compound  symmetry  functional  result  experimental value
monazite-type SrSeO4  -  Boltzmann equation in r²SCAN  Wigner coherence term as a fraction of the total lattice thermal conductivity at 300 K (r2SCAN, Boltzmann transport) 23.33 %; κ_L,max/κ_L,min at 300 K (r2SCAN, BTE) 1.28; r2SCAN BTE phonon thermal conductivity κ_ph in the direction of poorest heat conduction at 300 K 1.37 W/mK; average phonon broadening relative to mode frequency at 300 K from the BTE with the r2SCAN functional 3.50 %; orientationally averaged κ_lat at 300 K from r2SCAN 1.54 W/mK  -
Ba2ZnP2  Ibam  Boltzmann equation in r²SCAN+rVV10  Wigner coherence term as a fraction of the total lattice thermal conductivity at 300 K (r2SCAN, Boltzmann transport) 5.51 %; κ_L,max/κ_L,min at 300 K (r2SCAN, BTE) 1.53; r2SCAN BTE phonon thermal conductivity κ_ph in the direction of poorest heat conduction at 300 K 1.73 W/mK; average phonon broadening relative to mode frequency at 300 K from the BTE with the r2SCAN functional 2.61 %; direction-averaged lattice thermal conductivity κ_L at 300 K from dispersion-corrected r2SCAN 2.19 W/mK  -
ilmenite-type MgGeO3  R-3  Boltzmann equation in r²SCAN  Wigner coherence term as a fraction of the total lattice thermal conductivity at 300 K (r2SCAN, Boltzmann transport) 2.17 %; lattice thermal conductivity anisotropy κ_max/κ_min at 300 K (r2SCAN) 1.26; lowest directional κ_L at 300 K (r2SCAN) 14.44 W/mK; average frequency-normalised phonon broadening at 300 K at the r2SCAN level 1.2 %; directionally averaged lattice thermal conductivity κ_L at 300 K from the r2SCAN phonon BTE 16.96 W/mK  -
Gd3InO6  R-3  Boltzmann equation in r²SCAN  Wigner coherence term as a fraction of the total lattice thermal conductivity at 300 K (r2SCAN, Boltzmann transport) 4.00 %; average phonon broadening relative to mode frequency at 300 K from the BTE with the r2SCAN functional 1.70 %  -
Li6Y(BO3)3  P21/c  Boltzmann equation in r²SCAN  Wigner coherence term as a fraction of the total lattice thermal conductivity at 300 K (r2SCAN, Boltzmann transport) 39.74 %; r2SCAN BTE phonon thermal conductivity κ_ph in the direction of poorest heat conduction at 300 K 1.57 W/mK; average phonon broadening relative to mode frequency at 300 K from the BTE with the r2SCAN functional 5.15 %  -
CoAs2  P21/c  Boltzmann equation in r²SCAN+rVV10  Wigner coherence term as a fraction of the total lattice thermal conductivity at 300 K (r2SCAN, Boltzmann transport) 0.54 %; κ_L,max/κ_L,min at 300 K (r2SCAN, BTE) 1.45; r2SCAN BTE phonon thermal conductivity κ_ph in the direction of poorest heat conduction at 300 K 22.97 W/mK; average phonon broadening relative to mode frequency at 300 K from the BTE with the r2SCAN functional 0.27 %; directionally averaged lattice thermal conductivity κ_L at 300 K from the r2SCAN phonon BTE 29.74 W/mK  thermal conductivity = 11.7 W/(m K) (polycrystal, 300 K, total thermal conductivity)
Ca3SiO5  P63mc  Boltzmann equation in r²SCAN  Wigner coherence term as a fraction of the total lattice thermal conductivity at 300 K (r2SCAN, Boltzmann transport) 11.49 %; κ_L,max/κ_L,min at 300 K (r2SCAN, BTE) 1.01; r2SCAN BTE phonon thermal conductivity κ_ph in the direction of poorest heat conduction at 300 K 3.54 W/mK; average phonon broadening relative to mode frequency at 300 K from the BTE with the r2SCAN functional 2.50 %; orientationally averaged κ_lat at 300 K from r2SCAN 3.55 W/mK  -
Rb2MnCl6  Fm-3m  Boltzmann equation in r²SCAN  Wigner coherence term as a fraction of the total lattice thermal conductivity at 300 K (r2SCAN, Boltzmann transport) 14.33 %; average phonon broadening relative to mode frequency at 300 K from the BTE with the r2SCAN functional 6.11 %  -
Al2(CN2)3  R-3c  Boltzmann equation in r²SCAN  Wigner coherence term as a fraction of the total lattice thermal conductivity at 300 K (r2SCAN, Boltzmann transport) 4.76 %; κ_L,max/κ_L,min at 300 K (r2SCAN, BTE) 1.50; r2SCAN BTE phonon thermal conductivity κ_ph in the direction of poorest heat conduction at 300 K 12.59 W/mK; average phonon broadening relative to mode frequency at 300 K from the BTE with the r2SCAN functional 1.11 %; orientationally averaged κ_lat at 300 K from r2SCAN 14.7 W/mK  -
La2GaN3  C2/c  Boltzmann equation in r²SCAN+rVV10  Wigner coherence term as a fraction of the total lattice thermal conductivity at 300 K (r2SCAN, Boltzmann transport) 13.15 %; κ_L,max/κ_L,min at 300 K (r2SCAN, BTE) 1.07; r2SCAN BTE phonon thermal conductivity κ_ph in the direction of poorest heat conduction at 300 K 3.14 W/mK; average phonon broadening relative to mode frequency at 300 K from the BTE with the r2SCAN functional 2.50 %; directionally averaged lattice thermal conductivity κ_L at 300 K from the r2SCAN phonon BTE 3.21 W/mK  -
ullmannite-type BiIrS  -  Boltzmann equation in r²SCAN  Wigner coherence term as a fraction of the total lattice thermal conductivity at 300 K (r2SCAN, Boltzmann transport) 0.35 %; κ_L,max/κ_L,min at 300 K (r2SCAN, BTE) 1.00; r2SCAN BTE phonon thermal conductivity κ_ph in the direction of poorest heat conduction at 300 K 16.03 W/mK; average phonon broadening relative to mode frequency at 300 K from the BTE with the r2SCAN functional 0.31 %; directionally averaged lattice thermal conductivity κ_L at 300 K from the r2SCAN phonon BTE 16.03 W/mK  -
Sm2SiO4Se  Pbcm  Boltzmann equation in r²SCAN  Wigner coherence term as a fraction of the total lattice thermal conductivity at 300 K (r2SCAN, Boltzmann transport) 9.32 %; average phonon broadening relative to mode frequency at 300 K from the BTE with the r2SCAN functional 1.61 %  -
α-SrTa2O6  -  Boltzmann equation in r²SCAN  Wigner coherence term as a fraction of the total lattice thermal conductivity at 300 K (r2SCAN, Boltzmann transport) 10.85 %; average frequency-normalised phonon broadening at 300 K at the r2SCAN level 2.0 %  -
PbSiTeO6  P312  Boltzmann equation in r²SCAN  Wigner coherence term as a fraction of the total lattice thermal conductivity at 300 K (r2SCAN, Boltzmann transport) 3.21 %; κ_L,max/κ_L,min at 300 K (r2SCAN, BTE) 2.64; r2SCAN BTE phonon thermal conductivity κ_ph in the direction of poorest heat conduction at 300 K 2.64 W/mK; average phonon broadening relative to mode frequency at 300 K from the BTE with the r2SCAN functional 1.27 %; orientationally averaged κ_lat at 300 K from r2SCAN 5.5 W/mK  -
In2SnTe  I-42d  Boltzmann equation in r²SCAN+rVV10  Wigner coherence term as a fraction of the total lattice thermal conductivity at 300 K (r2SCAN, Boltzmann transport) 2.45 %; κ_L,max/κ_L,min at 300 K (r2SCAN, BTE) 1.12; r2SCAN BTE phonon thermal conductivity κ_ph in the direction of poorest heat conduction at 300 K 3.67 W/mK; average phonon broadening relative to mode frequency at 300 K from the BTE with the r2SCAN functional 2.02 %; directionally averaged lattice thermal conductivity κ_L at 300 K from the r2SCAN phonon BTE 3.98 W/mK  -
Cd4BeSe5  I-4  Boltzmann equation in r²SCAN+rVV10  Wigner coherence term as a fraction of the total lattice thermal conductivity at 300 K (r2SCAN, Boltzmann transport) 2.60 %; κ_L,max/κ_L,min at 300 K (r2SCAN, BTE) 1.24; r2SCAN BTE phonon thermal conductivity κ_ph in the direction of poorest heat conduction at 300 K 3.33 W/mK; average phonon broadening relative to mode frequency at 300 K from the BTE with the r2SCAN functional 1.44 %; directionally averaged lattice thermal conductivity κ_L at 300 K from the r2SCAN phonon BTE 3.87 W/mK  -
ZnAl2O4 spinel  Fd-3m  Boltzmann equation in r²SCAN  Wigner coherence term as a fraction of the total lattice thermal conductivity at 300 K (r2SCAN, Boltzmann transport) 3.34 %; κ_L,max/κ_L,min at 300 K (r2SCAN, BTE) 1.00; r2SCAN BTE phonon thermal conductivity κ_ph in the direction of poorest heat conduction at 300 K 29.18 W/mK; average phonon broadening relative to mode frequency at 300 K from the BTE with the r2SCAN functional 0.80 %; orientationally averaged κ_lat at 300 K from r2SCAN 29.2 W/mK  thermal conductivity = 27.3 W/(m K) (ceramic, 97.0% dense, xenon flash)
CuBS2  I-42d  Boltzmann equation in r²SCAN  Wigner coherence term as a fraction of the total lattice thermal conductivity at 300 K (r2SCAN, Boltzmann transport) 1.93 %; κ_L,max/κ_L,min at 300 K (r2SCAN, BTE) 1.16; r2SCAN BTE phonon thermal conductivity κ_ph in the direction of poorest heat conduction at 300 K 10.99 W/mK; average phonon broadening relative to mode frequency at 300 K from the BTE with the r2SCAN functional 1.60 %; directionally averaged lattice thermal conductivity κ_L at 300 K from the r2SCAN phonon BTE 11.60 W/mK  -
ZnInAsTe  R3m  Boltzmann equation in r²SCAN  Wigner coherence term as a fraction of the total lattice thermal conductivity at 300 K (r2SCAN, Boltzmann transport) 0.57 %; κ_L,max/κ_L,min at 300 K (r2SCAN, BTE) 1.24; r2SCAN BTE phonon thermal conductivity κ_ph in the direction of poorest heat conduction at 300 K 10.14 W/mK; average phonon broadening relative to mode frequency at 300 K from the BTE with the r2SCAN functional 1.53 %; orientationally averaged κ_lat at 300 K from r2SCAN 11.8 W/mK  -
FeTiTe  F-43m  Boltzmann equation in r²SCAN  Wigner coherence term as a fraction of the total lattice thermal conductivity at 300 K (r2SCAN, Boltzmann transport) 0.48 %; κ_L,max/κ_L,min at 300 K (r2SCAN, BTE) 1.00; r2SCAN BTE phonon thermal conductivity κ_ph in the direction of poorest heat conduction at 300 K 24.17 W/mK; average phonon broadening relative to mode frequency at 300 K from the BTE with the r2SCAN functional 0.42 %; orientationally averaged κ_lat at 300 K from r2SCAN 24.17 W/mK  -
HgZn3S4  Pmn2_1  Boltzmann equation in r²SCAN  Wigner coherence term as a fraction of the total lattice thermal conductivity at 300 K (r2SCAN, Boltzmann transport) 3.18 %; κ_L,max/κ_L,min at 300 K (r2SCAN, BTE) 1.23; r2SCAN BTE phonon thermal conductivity κ_ph in the direction of poorest heat conduction at 300 K 3.72 W/mK; average phonon broadening relative to mode frequency at 300 K from the BTE with the r2SCAN functional 1.67 %; directionally averaged lattice thermal conductivity κ_L at 300 K from the r2SCAN phonon BTE 4.25 W/mK  -
InV2O5  Cmcm  Boltzmann equation in r²SCAN  Wigner coherence term as a fraction of the total lattice thermal conductivity at 300 K (r2SCAN, Boltzmann transport) 10.82 %; average phonon broadening relative to mode frequency at 300 K from the BTE with the r2SCAN functional 3.53 %  -
Zr3WN6  Cmc2_1  Boltzmann equation in r²SCAN  Wigner coherence term as a fraction of the total lattice thermal conductivity at 300 K (r2SCAN, Boltzmann transport) 6.39 %; κ_L,max/κ_L,min at 300 K (r2SCAN, BTE) 1.67; lowest directional κ_L at 300 K (r2SCAN) 4.63 W/mK; average phonon broadening relative to mode frequency at 300 K from the BTE with the r2SCAN functional 1.68 %; directionally averaged lattice thermal conductivity κ_L at 300 K from the r2SCAN phonon BTE 6.48 W/mK  -
Cu2BeSnTe4  I-4  Boltzmann equation in r²SCAN+rVV10  Wigner coherence term as a fraction of the total lattice thermal conductivity at 300 K (r2SCAN, Boltzmann transport) 0.58 %; κ_L,max/κ_L,min at 300 K (r2SCAN, BTE) 1.17; r2SCAN BTE phonon thermal conductivity κ_ph in the direction of poorest heat conduction at 300 K 8.34 W/mK; average phonon broadening relative to mode frequency at 300 K from the BTE with the r2SCAN functional 1.04 %; directionally averaged lattice thermal conductivity κ_L at 300 K from the r2SCAN phonon BTE 9.31 W/mK  -